Calculations on TiSi2O6 (C2) with DFT-HSE06 yield a calculated least direct gap of 6.21 eV.
With DFT-HSE06, we obtain for CaMg2Cl6 (P-31m) a calculated least direct gap of 6.82 eV.
With r2SCANh, we obtain for Sr3Bi2Al2O3 (R32) a calculated least direct gap of 2.27 eV, a calculated band gap with spin-orbit coupling of 1.79 eV, a density of 5.32 g/cm³ and an energy above competing phases of 26 meV/atom.
Calculations on K2GeP2 (Ibam) with DFT-HSE06 yield a calculated least direct gap of 2.16 eV.
With DFT-HSE06, we obtain for In2SeS2 (Cm) a calculated least direct gap of 1.75 eV and a calculated band gap with spin-orbit coupling of 1.40 eV.
With DFT-HSE06, we obtain for CsNaPtTe3 (P21/m) a calculated least direct gap of 1.59 eV and a calculated band gap with spin-orbit coupling of 1.51 eV.
Calculations on alpha-GeSe (Pnma) with DFT-HSE06 yield a calculated least direct gap of 1.36 eV. In experiments on it, the smallest direct gap is 1.15 eV (single crystal, room-temperature absorption).
Calculations on NaErSiO4 (Pnma) with DFT-HSE06 (remark: 4f levels left out) yield a calculated least direct gap of 6.22 eV.